Crystal & Symmetry & Case & Theory & Result & experimental value \\
\hline
KCoF3 (potassium cobalt fluoride) & #123 & [110] axis strained uniaxially by +0.8% & GGA-PBEsol & max. atomic spin moment m_s 2.519 μB; total energy per atom referenced to zero strain 0.175 meV/atom; axial stress under uniaxial loading (tensile positive) 0.703 GPa & unstrained KCoF3 (P4/mmm): ordered moment 3.33 μB (powder, for Co, neutron diffraction) \\
Cs2KMnF6 & #139 & - & r²SCAN & max. atomic spin moment m_s 3.740 μB & - \\
SrVSi3O9 & #188 & - & PBE+U & max. atomic spin moment m_s 1.010 μB & - \\
TlCdFeF6 & #163 & - & r²SCAN & max. atomic spin moment m_s 4.260 μB & - \\
Rb2K2Mn2O5 & P21/c & - & r²SCAN & max. atomic spin moment m_s 3.730 μB & - \\
Mg23Eu6Si & #225 & - & PBE+U & max. atomic spin moment m_s 6.760 μB & - \\
KS2VO7 & #1 & - & PBE+U & max. atomic spin moment m_s 1.900 μB & - \\
Mn3SSe2 & C2/m & - & GGA-PBE & max. atomic spin moment m_s 4.093 μB; hole effective mass (harmonic mean over directions) 0.241 m₀ & - \\
RbBe3CoF9 & #188 & - & r²SCAN & max. atomic spin moment m_s 2.770 μB & - \\
Li2Ni3O3F2 & #139 & - & PBE+U & max. atomic spin moment m_s 1.750 μB & - \\
half-Heusler VFeSb & - & keeping the NbFeSb lattice & r²SCAN & max. atomic spin moment m_s 0.000 μB; Poisson's ratio (Hill) 0.212; longitudinal acoustic velocity (polycrystalline average) 4.390 km s⁻¹; speed of sound (shear waves, polycrystal) 2.654 km s⁻¹; Debye characteristic temperature from elastic data 337.5 K & - \\
Ti3VO8 & #21 & [100] axis strained uniaxially by -1% & GGA-PBE & max. atomic spin moment m_s 0.838 μB & - \\
Eu4PdGe12 & #139 & - & PBE+U & max. atomic spin moment m_s 6.700 μB & - \\
HfTi2VO8 & Pm & +2.4% uniaxial strain along [100] & HSEsol & max. atomic spin moment m_s 0.785 μB & - \\
Y11Co4In9 & #65 & - & GGA-PBE & max. atomic spin moment m_s 0.020 μB & - \\
ZnNiO2 & #166 & - & GGA-PBEsol & max. atomic spin moment m_s 1.514 μB & - \\
VO (vanadium monoxide) & #139 & at 2 GPa & PBE+U & max. atomic spin moment m_s 2.503 μB & - \\
Na5CoSO2 & P4/mmm & -1.5% biaxial strain in the (001) plane & revTPSS & max. atomic spin moment m_s 1.767 μB & - \\
MgCoGa3O7 & #67 & - & PBE+U & max. atomic spin moment m_s 3.060 μB & - \\
TiMn2P & #141 & - & GGA-PBE & max. atomic spin moment m_s 0.000 μB & - \\
Na2CoVF7 & #12 & - & PBE+U & max. atomic spin moment m_s 2.800 μB & - \\
Mn2S3O8 & #15 & - & PBE+U & max. atomic spin moment m_s 4.650 μB & - \\
LiAgMnO2 & C2/c & - & PBE+U & max. atomic spin moment m_s 4.460 μB & - \\
Li2CoCl4 & #65 & uniaxial strain ∥ [010]: +1.5%, transverse dimensions constant & GGA-PBEsol & max. atomic spin moment m_s 2.465 μB; total energy per atom referenced to zero strain 0.584 meV/atom; axial stress under uniaxial loading (tensile positive) 0.660 GPa & unstrained Li2CoCl4 (Cmmm): ordered moment 2.1 μB (for Co, 1.5 K, zero-field neutron powder diffraction) \\